Volume, by material and method

Na2B2S5 (Pnma): lab: 21.45 Å³/atom (diffraction) | calculated: DFT-r2SCAN 21.53 Å³/atom
HgC3N2H6Cl2 (Fddd): lab: 11.42 Å³/atom (123 K, diffraction) | calculated: r2SCAN+rVV10 11.14 Å³/atom
Na3AsSO3·7H2O (P21): lab: 10.14 Å³/atom (diffraction) | calculated: DFT-r2SCAN 10.01 Å³/atom
Na2CaZrSi2O7F2 (P21/c): lab: 12.78 Å³/atom (diffraction) | calculated: DFT-r2SCAN 12.75 Å³/atom
verneite (Na2Ca3Al2F14): lab: 12.85 Å³/atom (diffraction) | calculated: r2SCAN+rVV10 12.44 Å³/atom; DFT-r2SCAN 12.63 Å³/atom; r2SCAN0 12.47 Å³/atom
Nb5Sb4 (I4/m): lab: 21.02 Å³/atom (diffraction) | calculated: DFT-PBE 21.54 Å³/atom; DFT-r2SCAN 21.46 Å³/atom; r2SCAN+rVV10 21.18 Å³/atom
RuTe2 (Pa-3): lab: 21.75 Å³/atom (diffraction) | calculated: DFT-PBEsol 21.6 Å³/atom; DFT-r2SCAN 22.27 Å³/atom; DFT-PBE 22.48 Å³/atom
Pb3(AsO4)2 (P21/c): lab: 15.04 Å³/atom (diffraction) | calculated: DFT-HSE06 15.9 Å³/atom; r2SCAN+rVV10 14.94 Å³/atom; DFT-r2SCAN 15.39 Å³/atom
Ru(NH3)4(HSO3)2 (P21/c): lab: 8.57 Å³/atom (diffraction) | calculated: r2SCAN+rVV10 8.15 Å³/atom
K3SbSe4 (R3c): lab: 31.74 Å³/atom (diffraction) | calculated: HSEsol 31.67 Å³/atom; DFT-PBEsol 31.51 Å³/atom; DFT-PBE 34.11 Å³/atom
dhcp La: lab: 37.42 Å³/atom (diffraction) | calculated: DFT-HSE06 38.65 Å³/atom; DFT (LDA) 32.2 Å³/atom; PBE0 39.07 Å³/atom
DyNiC2 (Amm2): lab: 12.00 Å³/atom (diffraction) | calculated: DFT-PBE 12.2 Å³/atom; DFT-r2SCAN 12.01 Å³/atom
AgC6O2N2H5S (P21/c): lab: 10.81 Å³/atom (293 K, diffraction) | calculated: r2SCAN+D4 10.34 Å³/atom; r2SCAN+rVV10 10.17 Å³/atom
VZn3 (Pm-3m): lab: 14.24 Å³/atom (diffraction) | calculated: DFT-r2SCAN 13.51 Å³/atom; DFT (LDA) 12.78 Å³/atom; PET-OMAD-S (machine-learned potential) 13.28 Å³/atom
YbCuAs2 (P4/nmm): lab: 17.98 Å³/atom (diffraction) | calculated: DFT-PBEsol 17.74 Å³/atom; PET-OMat-S (machine-learned potential) 18.25 Å³/atom; DFT-r2SCAN 18.48 Å³/atom
La3AgSiSe7 (P63): lab: 24.16 Å³/atom (diffraction) | calculated: r2SCAN+rVV10 25.71 Å³/atom; DFT-HSE06 25.98 Å³/atom; DFT-r2SCAN 26.17 Å³/atom